Simulation summary

| formula | symmetry | system | functional | remark | theoretical electronic band gap [eV] | observed |
|---|---|---|---|---|---|---|
| perovskite terbium scandate | - | - | HSE06 | 4f levels left out | 6.37 | TbScO3 (Pnma): optical gap 5.61 eV (extrapolated as a direct edge, at an unstated temperature, by spectroscopic ellipsometry, on a film) |
| zirconium germanate | I41/a, tetragonal | - | HSE06 | - | 5.83 | - |
| Bi2I4O13 | P212121 | on the r2SCAN structure | G0W0@HSE06 | - | 5.41 | - |
| gadolinium cuprate | I4/mmm, tetragonal | - | HSE06+D3 | - | 2.53 | optical gap 1.36 eV |
| NbCsB2O6 | Pmn21, orthorhombic | - | AM05 | - | 3.40 | - |
| Ca4LaO(BO3)3 | Cm | - | HSE06 | - | 6.01 | - |
| pseudo-hollandite Cr5TlSe8 | - | - | PBE0 | - | 1.55 | - |
| gadolinium manganite | Pnma, orthorhombic | - | revPBE+D3 | - | 0.00 | optical gap 1.2 eV (roughly, taken as an indirect gap, at an unstated temperature, from a Tauc plot of absorption, on a sol-gel sample) |
| SZO | Pnma, orthorhombic | - | r2SCAN | - | 4.29 | - |
| sulvanite copper niobium sulfide | P-43m, cubic | - | B3LYP | - | 3.05 | - |
| CsCl-type thallium(I) bromide | Pm-3m, cubic | - | AM05 | - | 1.80 | band gap 2.68 eV (CsCl type) |
| monoclinic tungsten(VI) oxide | P21/c, monoclinic | on the r2SCAN structure | PBE0 | - | 3.67 | band gap 2.7 eV |
| Ba5B3O9F | Pnma, orthorhombic | on the r2SCAN structure | PBE0 | - | 6.42 | optical gap 5.3 eV (orthorhombic, Sr5(BO3)3F type, single crystal, 300 K, optical absorption) |
| bunsenite (nickel(II) oxide) | - | on the r2SCAN+U structure | G0W0@r2SCAN with spin-orbit coupling | - | 3.66 | band gap 3.7 eV (rock salt) |
| skutterudite Ru4CeP12 | - | on the r2SCAN structure | mTASK | - | 0.48 | band gap 0.08 eV (filled skutterudite, NMR) |
| α-V2O5 | Pmmn | on the r2SCAN+rVV10 structure | HSE06 | - | 3.25 | optical gap 2.2 eV (orthorhombic, single crystal, optical absorption edge) |
| thenardite-type silver sulphate | - | - | r2SCAN | - | 1.70 | optical gap 3.86 eV (at room temperature, by diffuse reflectance, on a polycrystalline sample) |
| Sn2Ga2S5 | Pna21, orthorhombic | on the r2SCAN structure | PBE0 | - | 2.97 | Sn2Ga2S5 (orthorhombic): band gap 2.02 eV |
| KInTe2O6 | Pnma, orthorhombic | - | LAK | - | 3.54 | - |
| orthorhombic LaInO3 | Pnma | - | rVV10 | - | 2.58 | - |
| Pb2V2O5(SeO3)2 | P-1 | - | r2SCAN0 | - | 4.72 | Pb2V2O5(SeO3)2 (triclinic): band gap 2.39 eV |
| Eu3Fe5O12 | Ia-3d | - | RPBE | - | 0.00 | - |
| zircon-type yttrium arsenate | - | on the r2SCAN structure | evGW0 | - | 7.56 | - |
| delafossite copper gallium oxide | - | - | HSE06+D3 | - | 2.56 | band gap 2.55 eV (powder, optical absorption) |